We ran rev-vdW-DF2 on HfS2Cl2 (C2/m) and found that its median ħω of optical transitions is 6.279 eV.

When the (10-11) surface plane of In2NbTa2Se6 (R32) (15.2 Å thin film) is calculated with DFT (PBEsol), the specific surface energy is 0.99 J/m².

We ran hybrid DFT (HSE06) on the (100) surface plane of SnV2 (I4/mmm) (8.1 Å thin film) and found that its theoretical Eg is 0.00 eV.

When the (11-20) surface of BaCuBi (P-6m2) (11.6 Å film) is calculated with DFT (r2SCAN), the mean NN distance is 2.879 Å, the z_max − z_min of the slab's atomic positions is 9.604 Å and the minimum atomic pair distance r_min is 2.562 Å.

We ran HISS+SOC on a two-dimensional (2D) nanosheet of Mo2WS4Te2 (Cm) (thickness 1 layer) and found that its theoretical smallest direct gap is 1.838 eV and its harmonic average of the effective mass of holes over crystal directions is 0.406 mₑ.

We ran DFT (r2SCAN) on Ga3IrScY2Ge2 (Amm2) and found that its D(E) averaged from about 0.4 eV below to about 0.4 eV above EF is 0.282 states/eV per atom, its modulus of rigidity (Hill average) is 67.71 GPa, its E_Hill is 166.7 GPa, its Poisson's ratio νH in the Hill approximation is 0.231, its longitudinal acoustic velocity (polycrystalline average) is 5.071 km/s and its shear sound speed (polycrystalline) is 2.999 km/s.

We ran r2SCAN+D3(BJ)-ATM on LuCa5Sr3As6 (C2/m) (far configuration) and found that its pair interaction energy (negative = attractive) is -0.048 eV.

When Pb substituting for Mg in EuMg2H6 (P4/mmm) (1 in 8) is calculated with DFT (PBEsol) (remark: doubtful), the total spin moment per cell is 27.85 Bohr magnetons and the maximum atom-resolved spin moment is 6.637 Bohr magnetons.

We ran DFT-LDA on S substituting for F (S_F) (site 4 of 5) in VZr2NaF11 (C2/m) (substitution level 1/22) (remark: doubtful: it includes the strain energy of another functional's geometry) and found that its energy of substitution is 3.30 eV.

When the (100) surface plane of MoCs2OF5 (I4mm) (9.7 Å thin film) is calculated with DFT (PBEsol), the specific surface energy is 0.12 J/m².

We ran DFT (PBEsol) on Si substituting for Ga (5-fold site) in EuCuGa3 (I4mm) (1 in 15) (remark: not the ground state) and found that its D(E) averaged from about 0.4 eV below to about 0.4 eV above EF is 1.526 states/eV per atom, its spin polarization ratio near the Fermi energy is 77.97 %, its total spin moment per cell is 34.12 Bohr magnetons and its maximum atom-resolved spin moment is 6.700 Bohr magnetons.

When the (11-20) surface plane of NiZr2P2 (P63/mmc) (7.5 Å thin film) is calculated with DFT (PBEsol), the D(E) averaged from about 0.2 eV below to about 0.2 eV above EF is 0.641 states/eV per atom.

When ZnMgSe2 (P3m1) is calculated with DFT-LDA, the E_f is -0.90 eV atom⁻¹.

We ran r2SCAN+rVV10+SOC on Hf substituting for Ti (HfTi) in CuTiZr (P4/nmm) (substitution level 1/8) and found that its D(E) averaged from about 0.4 eV below to about 0.4 eV above EF is 0.712 states/eV per atom.

When a neutral Ru vacancy (VRu) (next to 6 Rh and 6 Ru) in Rh7Ru5 (P2/m) (simulation box of 24 atoms) is calculated with DFT (r2SCAN), the D(E) averaged from about 0.4 eV below to about 0.4 eV above EF is 1.125 states/eV per atom.

We ran DFT (r2SCAN) on Pd2B (Pnnm) and found that its lattice parameter a is 4.714 Å, its unit-cell parameter b is 5.143 Å, its cell parameter along the c axis is 3.152 Å, its volumetric mass density is 9.719 g/cm3, its mean NN distance is 2.112 Å and its average distance between Pd and its 3 nearest neighbours is 2.121 Å. Experiment gives it a = 4.692, b = 5.127, c = 3.11 Å (diffraction, on the paper's own axes) and a density of 9.93 g/cm³ (orthorhombic, theoretical density).